Within GGA-PBEsol, Ge substituting for Al in AgZn2AlO4 (I-42m) (1 in 4) is found to have a substitution energy E$_{sub}$ of 3.36 eV.
Within r²SCAN, a (100)-oriented hafnium oxide surface (C2/m) (7.7 Å thick film) is found to have an E$_{vac}$ − E$_{VBM}$ of 7.33 eV.
Within MACE-MPA-0 (machine-learned potential), La6CoRhC8 (P-1) is found to have a shear sound speed (polycrystalline) of 1.900 km s⁻¹ and a Debye temperature from elastic constants of 246.4 K.
Within HSE, a (101)-oriented ZrTaC$_{2}$ surface (P4/nmm) (9.1 Å thick film) (remark: doubtful) is found to have a workfunction of 3.94 eV.
a (311)-oriented L12 TiPd$_{3}$ surface (4.7 Å thick film) was studied in GGA-PBEsol, where its near-Fermi-level density of states (DOS, window half-width ≈ 0.2 eV) equals 0.593 states/eV per atom.
Within HSE, Pb substituting for Cu (site 1 of 2) in Cu3PSe4 (Pmn21) (1 in 12) is found to have a calculated widest gap in the density of states around E$_{F}$ of 0.564 eV and a calculated HOMO-LUMO gap of 0.000 eV. In the lab, undoped Cu3PSe4 (Pmn21) shows a band gap of 1.35 eV (optical band gap).
Cd substituting for Au in Ba2AuZn3 (Fmmm) (1 in 4) was studied in PBEsol+D3(BJ) (remark: doubtful: it includes the strain energy of another functional's geometry), where its substitution energy E$_{sub}$ equals 0.86 eV.
a (11$\bar{2}$0)-oriented RaSb$_{2}$O$_{6}$ surface (P$\bar{3}$1m) (8.0 Å thick film) was studied in HSE, where its E$_{vac}$ − E$_{VBM}$ equals 7.97 eV.
Within HSEsol, a neutral S vacancy (next to 1 Al, 1 Ga and 1 In) in InGaAl2S6 (C2/c) (40-atom cell) is found to have a calculated widest gap in the density of states around E$_{F}$ of 2.523 eV and a calculated HOMO-LUMO gap of 2.523 eV.
Within r2SCAN+rVV10+SOC, Ti substituting for Nb in Hf2NbC3 (P-3m1) (1 in 4) is found to have a near-Fermi-level density of states (DOS, window half-width ≈ 0.4 eV) of 0.220 states/eV per atom.
a (11$\bar{2}$0)-oriented CaCdPH surface (P6$_{3}$mc) (6.3 Å thick film) was studied in HSE, where its surface energy equals 0.72 J/m².
Within HSE, a neutral Sb-on-Al antisite (site 3 of 3) in In$_{2}$Al$_{3}$As$_{3}$Sb$_{2}$ (Imm2) (periodic cell with 50 atoms) is found to have a calculated widest gap in the density of states around E$_{F}$ of 0.582 eV and a calculated HOMO-LUMO gap of 0.582 eV.
a (11$\bar{2}$0)-oriented RbNaPb$_{2}$As$_{2}$ surface (P3m1) (6.4 Å thick film) was studied in HSE, where its E$_{vac}$ − E$_{VBM}$ equals 3.69 eV.
A neutral missing Ga atom (site 3 of 3) in In$_{3}$Ga$_{3}$As$_{4}$Sb$_{2}$ (Pm) (vs. pure elements, 24 atoms/cell) was studied in r²SCAN, where its formation energy equals 2.24 eV.
A sheet of TeS2 (C2) (4 layers) was studied in DFT-LDA, where its effective mass of electrons equals 1.03 m0.
Within vdW-DF2, a (10$\bar{1}$0)-oriented ZnPbF$_{6}$ surface (R$\bar{3}$) (7.6 Å thick film) (remark: doubtful: it includes the strain energy of another functional's geometry) is found to have a surface energy of 0.69 J/m².